Calculated properties

dizirconium silicide [I4/mcm, #140], substitutional niobium impurity at the zirconium site, 1 in every 16 substituted
functional: rVV10
density of states within about 0.4 eV of the Fermi energy: 0.565 states/eV per atom

Zn3CdGa2N2O4 [P1, #1]
functional: HSE06 hybrid DFT
ρ_calc: 5.996 g/cm^3
average nearest-neighbor distance: 1.941 Å
a-axis lattice constant: 5.320 Å
lattice parameter b: 5.660 Å
c-axis length: 5.702 Å
mean separation ⟨d⟩ between zinc and its 4 closest neighbors: 2.021 Å

delafossite ScCuO2 [R-3m, #166], substitutional platinum impurity at the scandium site, 1 in every 7 substituted
functional: TM
total spin magnetic moment of the cell: 0.999 Bohr magnetons
maximum spin magnetic moment on a single atom: 0.579 Bohr magnetons

Sc4FeTe [C2/c, #15]
functional: HSE06 hybrid DFT
remark: doubtful: it includes the strain energy of another functional's geometry
formation energy per atom: -0.3 eV/atom

α′-Ag3In [Pm-3m, #221], substitutional platinum impurity at the indium site, 1 in every 8 substituted
functional: HSE06 hybrid DFT
density of states within about 0.4 eV of the Fermi energy: 0.256 states/eV per atom

Hf3Zr3CN3 [P1, #1]
functional: HSE12s
density of states within about 0.4 eV of the Fermi energy: 0.422 states/eV per atom

Ta3Nb2CrC6 [P3m1, #156], neutral tantalum on the niobium site (site 2 of 2), relative to the pure elements, supercell of 48 atoms
functional: r2SCAN meta-GGA
formation enthalpy: -0.1 eV

Zr2Pd9Al [P4/mmm, #123], substitutional hafnium impurity at the zirconium site, 1 in every 4 substituted
functional: r2SCAN meta-GGA
a-axis lattice constant: 3.966 Å
c-axis length: 11.80 Å
mean distance between the dopant and its 12 nearest neighbours: 2.808 Å
per-atom volume change ΔV/V_0: -0.209 %

Ca2FeIr4Ge3 [P-4m2, #115], neutral germanium interstitial, 30 atoms per supercell
functional: DFT (PBEsol)
remark: not the ground state
density of states within about 0.4 eV of the Fermi energy: 0.517 states/eV per atom
spin polarization near the Fermi level: -16.46 %
total spin magnetic moment of the cell: 7.087 Bohr magnetons
maximum spin magnetic moment on a single atom: 2.723 Bohr magnetons

Ni2MnGa [I4/mmm, #139]
functional: DFT-LDA
density of states within about 0.2 eV of the Fermi energy: 0.626 states/eV per atom
average v_F: 3.168 10⁵ m/s
spin polarization near the Fermi level: -19.60 %
maximum spin magnetic moment on a single atom: 3.051 Bohr magnetons
experimental value: Ni2MnGa (L2_1, Fm-3m): ordered moment 2.74 μB (for Mn, extrapolated to 0 K by fit, polarised neutron scattering)

Mg3Rh2Zn4 [C2/m, #12], (100) face, slab thickness = 16.6 Å
functional: BLYP
electron work function: 3.0 eV

L12-ordered Au3Cu, substitutional scandium impurity at the gold site, 1 in every 24 substituted
functional: r2SCAN+D3(BJ)-ATM
density of states within about 0.4 eV of the Fermi energy: 0.315 states/eV per atom

PtAu4Ag [Cmc2_1, #36], (010) face, slab thickness = 7.4 Å
functional: DFT (PBEsol)
remark: doubtful: the cells may differ in a second way, such as a distortion that only some of them made, so their differences needn't come from the stated change
surface energy γ: 1.2 J/m2

B2 zirconium cobalt
functional: r2SCAN meta-GGA
remark: not the ground state
volume per atom: 16 Å3/atom
experimental value: volume 16.29 Å³/atom (diffraction)

Ba2AgSi, thin film exposing the (11-20) face, ~9 Å thick, indexed on the ordered crystal's axes, outermost Ag replaced by Zn
functional: HSE03
density of states within about 0.2 eV of the Fermi energy: 0.776 states/eV per atom

LiTaCoGa [F-43m, #216], substitutional molybdenum impurity at the tantalum site, 1 in every 8 substituted
functional: MS-PBEl
remark: doubtful: it includes the strain energy of another functional's geometry
ΔE_sub: 1.4 eV

RuRh2 [P-3m1, #164], (11-20) face, slab thickness = 5.3 Å
functional: r2SCAN meta-GGA
average nearest-neighbor distance: 2.535 Å
extent of the slab's atomic coordinates along the surface normal: 3.796 Å
minimum distance between any two atoms: 2.531 Å

iron pyroborate [P-1, #2], substitutional zinc impurity at the boron site (site 1 of 2), 1 in every 8 substituted
functional: DFT (PBEsol)
density of states within about 0.4 eV of the Fermi energy: 0.284 states/eV per atom
spin polarization near the Fermi level: -97.71 %
total spin magnetic moment of the cell: 33 Bohr magnetons
maximum spin magnetic moment on a single atom: 3.535 Bohr magnetons

Sr2HfSe4 [P2_1/m, #11]
functional: r2SCAN meta-GGA
calculated band-gap energy: 2.5 eV

CaBiO2I [I4mm, #107], (100) face, slab thickness = 8.0 Å
functional: HSE06 hybrid DFT
EA: 2.7 eV

Ta6Ag3Au [Amm2]
functional: EAM (force field)
remark: doubtful: it relaxed to a cell whose proportions differ from the given one's by over 8%
polycrystalline transverse sound velocity: 1.770 km/s
θ_D from the mean sound velocity: 225.2 K

Nb4AlC2P [P-6m2, #187], (11-20) face, slab thickness = 6.4 Å
functional: r2SCAN meta-GGA
density of states within about 0.2 eV of the Fermi energy: 0.598 states/eV per atom

PtPd2Te3Se3 [R3]
functional: r2SCAN+rVV10
formation energy per atom: -0.4 eV/atom

CmAs [Fm-3m, #225], (001) face, slab thickness = 11.6 Å
functional: DFT-LDA
net spin moment: 1.7 Bohr magnetons per atom

WRu5Al4 [P4/mmm, #123], (101) face, slab thickness = 11.7 Å
functional: DFT (PBEsol)
density of states within about 0.2 eV of the Fermi energy: 0.697 states/eV per atom

RbK7H2Cl2Br4 [Cm]
functional: HSE06 hybrid DFT
ρ_calc: 2.334 g/cm^3
average nearest-neighbor distance: 3.130 Å
a-axis lattice constant: 15.72 Å
lattice parameter b: 9.128 Å
c-axis length: 9.141 Å
lattice parameter β (conventional cell): 125.3 °

ScTiMn4 [F-43m], neutral Sc-on-Ti antisite, 24-atom cell
functional: AM05
density of states within about 0.4 eV of the Fermi energy: 1.280 states/eV per atom
spin polarization near the Fermi level: 21.74 %
total spin magnetic moment of the cell: 6.523 Bohr magnetons
maximum spin magnetic moment on a single atom: 0.497 Bohr magnetons

Ga2PAs [P2_1/m, #11], (010) face, slab thickness = 17.6 Å
functional: HSE12
ionisation energy: 5.4 eV

Sn5Ge7 [P3], As substituting for Ge (next to 4 Sn), 1 in 21
functional: HSE06 hybrid DFT
ΔE_sub: 0.1 eV

Na5CuN2 [I4/mmm, #139]
functional: MACE-MPA-0 (machine-learned potential)
remark: doubtful: the cell and its end members may not have kept one structure
E_mix (ref. Cu3N and Na3N, both Pm-3m): -141.0 meV atom⁻¹

Pd3CuZn [Cmcm, #63], (110) face, slab thickness = 7.9 Å
functional: DFT (PBEsol)
surface energy γ: 1.9 J/m2

Ca2Pd3AuSi4 [P-4m2, #115], substitutional indium impurity at the gold site, 1 in every 4 substituted
functional: r2SCAN+SOC
density of states within about 0.4 eV of the Fermi energy: 0.420 states/eV per atom